With HSE06, we obtain for a statistically disordered mixed crystal of Mg0.625Zn0.375V2O4 (I41/a, No. 88) a calculated energy band gap of 2.8 eV.
With r2SCAN, we obtain for ScS (P63/mmc) a calculated energy band gap of 0.0 eV. Measurements on ScS (Fm-3m) find a band gap of 0 eV (a metal, no gap).
With HSE06, we obtain for a statistically disordered mixed crystal of Y2.167In3.833WO12 (R-3, No. 148) a calculated energy band gap of 4.1 eV.
Calculations on Ca2CdBr6 (C2/m, No. 12) with r2SCAN+rVV10 yield a calculated energy band gap of 3.7 eV.
Calculations on a statistically disordered mixed crystal of InAs0.756P0.244 (F-43m, No. 216) with HSE06 yield a calculated energy band gap of 0.7 eV.
With HSE06, we obtain for a random alloy of CuAl0.625Ga0.375Se2 (I-42d) a calculated energy band gap of 1.9 eV.
Calculations on a statistically disordered mixed crystal of CaAl3GaO7 (C2/c, No. 15) with HSE06 yield a calculated energy band gap of 5.4 eV.
Calculations on Ba2AgGa (R3m, No. 160) with r2SCAN+rVV10 yield a calculated energy band gap of 0.0 eV.